- CdMnTe₂ (Pmm2), keeping the CdZnTe₂ lattice: PBEsol magnetic moment 1.24 μ_B/atom
- Sc₂RuCo₃ (R3̄m): PBEsol average DOS within approximately ±0.2 eV of the Fermi level 1.128 states/eV per atom, near-EF spin polarization -22.30 %, largest single-site spin moment (m_max) 0.562 Bohr magnetons
- SrClBr (R-3m), -0.5% biaxial strain in the (11-20) plane: HSE06 computed E_gap 5.87 eV
- MgLaAlPb₂ (P3m1): PET-OMat-S (machine-learned potential) bulk modulus B 44 GPa
- NaLiSn₂I₆ (R3): PBEsol crystal density 4.621 g/cm3, mean nearest-neighbour distance 3.027 Å, unit cell dimension a 7.745 Å, lattice constant c 21.35 Å, I-site bond length averaged over the 4 nearest neighbours 3.115 Å
- elpasolite-type NaK₂GaF₆: MS1 cell volume per atom 14.2 Å^3/atom
- CdZn3Te4 (P-4m2), -1.6% biaxial strain in the (001) plane: r²SCAN static k value 10.5
- Ti2VC2Si (P3m1): vdW-DF2 computed E_gap 0.00 eV
- Fe₃CoNi₂Ge₂ (Fmmm): PET-OMat-S (machine-learned potential) bulk modulus B 147 GPa
- MgZn₄SSe₄ (I4̄m2), under uniaxial strain of +1% in the [001] direction: vdW-DF3-opt2 E_strain 0.238 meV/atom, applied uniaxial stress (σ > 0 for tension) 0.451 GPa
- 3R-CuInO₂, applied [112̄0]–[11̄00] shear of +2.4%: PBEsol lowest zone-center optical phonon frequency (negative if imaginary) 125.0 1/cm
- SrSnSSe (P4/mmm): HSE06 computed smallest direct gap 0.414 eV
- HfTiAl₆ (P4/mmm): MACE-MPA-0 (machine-learned potential) (remark: without LO-TO splitting) top zone-centre optical mode 324 1/cm
- TaMo₈ (I4/mmm), applied [001]–[100] shear of +0.75%: EAM (force field) E_strain 0.307 meV/atom, shear component of the stress tensor 0.829 GPa
- Sc₃O (P6₃22): r²SCAN average DOS within approximately ±0.2 eV of the Fermi level 1.266 states/eV per atom
- SrPdH₆ (R3̄m): PBEsol effective mass of electrons 0.33 m0
- InAl₃Bi₄ (Cm): AM05 cell volume per atom 34.1 Å^3/atom
- Ti₄ZnInO₂ (P6̄m2), (101̄0)-plane biaxial strain: +1.2%: PBEsol lowest zone-center optical phonon frequency (negative if imaginary) 72.16 1/cm
- Pb₂CdI₆ (P3̄1m): r2SCAN+D3(BJ) (remark: doubtful) effective mass of electrons 0.62 m0
- Ta3NbMn2 (Fmm2): HSE06 (remark: doubtful: it relaxed to a cell whose proportions differ from the given one's by over 8%) computed E_gap 0.00 eV
- Ba₂Ca₂Au₄As₃P (Cm): PET-MAD-S 1.6 (machine-learned potential) (remark: without LO-TO splitting) top zone-centre optical mode 245 1/cm
- RbCd₄P₂Bi (R3̄m): MACE-MPA-0 (machine-learned potential) GH 14.61 GPa, VRH Young's modulus 38.25 GPa, elastic constant C11 61.19 GPa, elastic constant C12 29.15 GPa, elastic constant C13 21.15 GPa, elastic constant C33 42.96 GPa
- SrLa₂ZrO₆ (R3): SevenNet-l3i5 (machine-learned potential) cell volume per atom 16.5 Å^3/atom
- wurtzite ZnS (P6₃mc), under uniaxial strain of -4.5% in the [11̄00] direction: WC cell volume per atom 18.9 Å^3/atom [observed: unstrained ZnS (P63mc): volume = 19.81 Å³/atom (diffraction)]
- Pb₂TeSe₄S₂ (C2): LDA (remark: doubtful: it includes the strain energy of another functional's geometry) heat of formation -0.12 eV atom⁻¹
- Be₂Si₂P₃Sb (C2): PBEsol (remark: without LO-TO splitting) top zone-centre optical mode 592 1/cm
- CoCuAl2 (Pmc21): PET-OMat-S (machine-learned potential) heat of formation -0.32 eV atom⁻¹
- Na2ZnSiS2Se2 (Fmm2), +2.4% biaxial strain in the (010) plane, other dimensions held: SCAN+rVV10 E_strain 8.909 meV/atom, average in-plane normal stress (+ tensile, − compressive) 2.420 GPa
- CsLaSSe (R3m): HSE06 computed E_gap 3.08 eV
- Ta2GaC MAX phase (P63/mmc), +1.2% biaxial strain in the (0001) plane: SevenNet-l3i5 (machine-learned potential) cell volume per atom 14.6 Å^3/atom
- AgCuZnSiTe₂Se₂ (P1): LDA effective mass of electrons 0.08 m0
- Ge₂STe₃ (Cm): rev-vdW-DF2 computed E_gap 0.00 eV